{"compound": "TiSi3O8", "space_group": "Immm, #71", "method": "rigid-ion Morse (force field)", "volume [Å³/atom]": 8.9}
{"compound": "Sc2AlN3", "space_group": "C2/m, #12", "method": "MACE-MPA-0 (machine-learned potential)", "volume [Å³/atom]": 10.6}
{"compound": "ZrTiW2N2", "space_group": "Amm2, #38", "method": "PBE", "volume [Å³/atom]": 13.3}
{"compound": "In3Sn", "space_group": "Fm-3m", "method": "PBE", "volume [Å³/atom]": 27.6}
{"compound": "ilmenite CdSnO3", "space_group": "R-3", "method": "BLYP", "volume [Å³/atom]": 14.2}
{"compound": "norsethite BaMgC2O6", "space_group": "R-3m, #166", "method": "PBEsol", "volume [Å³/atom]": 12.0, "experiment": "volume = 12.21 Å³/atom (diffraction)"}
{"compound": "Ta2NbN3", "space_group": "R32", "method": "PET-OMAD-S (machine-learned potential)", "volume [Å³/atom]": 10.6}
{"compound": "ilmenite ZnSnO3", "method": "SevenNet-0 (machine-learned potential)", "volume [Å³/atom]": 11.9}
{"compound": "Ta2O5", "space_group": "Cmmm, #65", "method": "SevenNet-0 (machine-learned potential)", "volume [Å³/atom]": 14.1, "experiment": "Ta2O5 (Pmmm): volume = 12.73 Å³/atom (diffraction)"}
{"compound": "TaMo4", "space_group": "Fmmm, #69", "method": "SevenNet-l3i5 (machine-learned potential)", "volume [Å³/atom]": 16.3}
{"compound": "TaWMo2S8", "space_group": "Cm, #8", "method": "rev-vdW-DF2", "volume [Å³/atom]": 18.0}
{"compound": "FeB-type TiSi", "method": "PBEsol", "volume [Å³/atom]": 14.5}
{"compound": "D022 NbPd3", "space_group": "I4/mmm", "method": "PBE", "volume [Å³/atom]": 15.6, "experiment": "volume = 15.01 Å³/atom (diffraction)"}
{"compound": "Si5C4Ge", "space_group": "P1, #1", "method": "GFN1-xTB (tight binding)", "volume [Å³/atom]": 13.3}
{"compound": "WTeMo2O12", "space_group": "P4", "method": "RPBE", "volume [Å³/atom]": 14.0}
{"compound": "Ga2TaNbO8", "space_group": "I-42d", "method": "MACE-MPA-0 (machine-learned potential)", "volume [Å³/atom]": 12.6}
{"compound": "SiC", "space_group": "P3m1, #156", "method": "PET-MAD-S 1.6 (machine-learned potential)", "volume [Å³/atom]": 10.6, "experiment": "SiC (51-layer polytype, R3m): volume = 10.34 Å³/atom (diffraction)"}
{"compound": "wurtzite GaAs", "space_group": "P63mc", "method": "MACE-MPA-0 (machine-learned potential)", "volume [Å³/atom]": 23.7, "experiment": "GaAs (F-43m): volume = 22.59 Å³/atom (diffraction)"}
{"compound": "CoAg2Cu", "space_group": "P4mm, #99", "method": "MACE-MPA-0 (machine-learned potential)", "volume [Å³/atom]": 14.8}
{"compound": "Hf3VSi4Ge4", "space_group": "C222, #21", "method": "SevenNet-0 (machine-learned potential)", "volume [Å³/atom]": 16.1}
{"compound": "CdMg4ZnSe6", "space_group": "P3m1, #156", "method": "r²SCAN+D4", "volume [Å³/atom]": 25.9}
{"compound": "WMoS4", "space_group": "P-6m2, #187", "method": "PBE+D3(BJ)", "volume [Å³/atom]": 17.4}
{"compound": "CdCu2SiSe4", "space_group": "Pmn21", "method": "PBEsol", "volume [Å³/atom]": 22.0}
{"compound": "TiMoN2O2", "space_group": "C2/m, #12", "method": "PBEsol", "volume [Å³/atom]": 12.4}